Calculated properties

CsYHgSe3 (Cmcm, no. 63) by optB86b-vdW => lattice constant a 4.237 Å, lattice constant b 15.823 Å, lattice constant c 11.017 Å; vs experiment: a = 4.223, b = 15.839, c = 10.997 Å (153 K, diffraction, on the paper's own axes)
GdN (gadolinium nitride) (Fm-3m, no. 225) by rVV10 => lattice constant a 5.012 Å; vs experiment: a = 4.999 Å (diffraction)
C15 YFe2 (Fd-3m) by HSEsol => lattice constant a 7.418 Å; vs experiment: a = 7.355 Å (MgCu2 type)
HoNiSb (F-43m) by r²SCAN+D4 => lattice constant a 6.267 Å; vs experiment: a = 6.262 Å (MgAgAs type (half-Heusler))
Sb2O5 (antimony pentoxide) (C2/c, no. 15) by BLYP => lattice constant a 13.054 Å, lattice constant b 4.970 Å, lattice constant c 5.571 Å, cell angle β 103.33 degrees; vs experiment: a = 12.65, b = 4.78, c = 5.42 Å (powder, X-ray diffraction, on the paper's own axes)
ZrPd (Cmcm) by HSEsol => lattice constant a 3.296 Å, lattice constant b 10.365 Å, lattice constant c 4.315 Å
η-AuSn4 (Ccce, no. 68) by HSE06+D3 => lattice constant a 6.456 Å, lattice constant b 11.572 Å, lattice constant c 6.412 Å; vs experiment: a = 6.516 Å (298 K, Bond X-ray diffractometry, on the paper's own axes)
NbPt3 (P21/m, no. 11) by BEEF-vdW => lattice constant a 4.951 Å, lattice constant b 5.628 Å, lattice constant c 9.438 Å, cell angle β 100.62 degrees; vs experiment: b = 5.537 Å (on the paper's own axes)
Bi2Hg3S2Cl8 (C2/m, no. 12) by SCAN => lattice constant a 13.064 Å, lattice constant b 7.437 Å, lattice constant c 9.361 Å, cell angle β 117.06 degrees; vs experiment: a = 12.938, b = 7.383, c = 9.261 Å (on the paper's own axes)
Zn2Mo3O8 (P63mc, no. 186) by BLYP => lattice constant a 5.881 Å, lattice constant c 10.160 Å; vs experiment: a = 5.776 Å (synchrotron powder diffraction)
Tl3CuNb2Se12 (P21/c, no. 14) by vdW-DF2 => lattice constant a 9.901 Å, lattice constant b 14.016 Å, lattice constant c 17.944 Å, cell angle β 117.01 degrees
Zn3In2S6 (P3m1) by revTPSS => lattice constant a 3.883 Å, lattice constant c 18.249 Å; vs experiment: a = 3.87, c = 18.9 Å (X-ray diffraction)
Bi7O5F11 (C2, no. 5) by LAK => lattice constant a 13.641 Å, lattice constant b 5.606 Å, lattice constant c 9.278 Å, cell angle β 96.08 degrees; vs experiment: a = 13.524, b = 5.529, c = 9.189 Å (293 K, powder X-ray diffraction, on the paper's own axes)
URu2Si2 (I4/mmm, no. 139) by SCAN => lattice constant a 4.149 Å, lattice constant c 9.471 Å; vs experiment: a = 4.13, c = 9.57 Å
MnPS3 (manganese phosphorus trisulfide) (C2/m, no. 12) by AM05 (remark: it relaxed far from the starting structure) => lattice constant a 5.971 Å, lattice constant b 10.343 Å, lattice constant c 10.590 Å, cell angle β 108.34 degrees; vs experiment: a = 6.083, b = 10.534, c = 6.801 Å (powder XRD refinement, on the paper's own axes)
rock-salt AgF (Fm-3m) by HSE06 => lattice constant a 5.000 Å; vs experiment: a = 4.93 Å (NaCl type)